AM05 gives BaSi2 (barium disilicide) (P6/mmm) (ε_[11-20] = +1%, uniaxial) an atomic volume of 24 Å^3/atom. In the lab, unstrained BaSi2 (P6/mmm) shows a volume of 26.87 Å³/atom (diffraction). DFT (r2SCAN) gives NbFeP (F-43m) a mass density of 7.070 g cm⁻³, a mean nearest-neighbor separation of 2.393 Å, a lattice parameter along the a axis of 5.527 Å and an average distance from the P site to its 4 nearest neighbors of 2.393 Å. hybrid DFT (HSE06) predicts that K3In2I5 (I4/mmm) has a theoretical minimum vertical band gap of 2.345 eV. BEEF-vdW gives Sr2Li2HfSe5 (C2/m) (biaxially strained by -1.5% in the (001) plane) a theoretical electronic band gap of 0.8 eV. r2SCANh predicts that LiGaSSe (I212121) (-3% biaxial strain parallel to (010), zero out-of-plane strain) has a theoretical minimum vertical band gap of 3.963 eV, an energy relative to the unstrained structure of 13.13 meV per atom and an average in-plane stress (tensile positive) of -3.480 GPa. optB88-vdW gives HfPt2S3Se3 (Cm) (remark: doubtful: it includes the strain energy of another functional's geometry) a ΔEf of -0.8 eV atom⁻¹. DFT (PBEsol) gives CaMgBi (I4/mmm) a ΔEf of -0.6 eV atom⁻¹. DFT (PBEsol) predicts that AlN (aluminum nitride) (F-43m) (+1.5% [111] uniaxial strain, lateral dimensions fixed) has a theoretical minimum vertical band gap of 3.896 eV. In experiments on AlN (F-43m), the smallest direct gap is 5.93 eV (film, spectroscopic ellipsometry).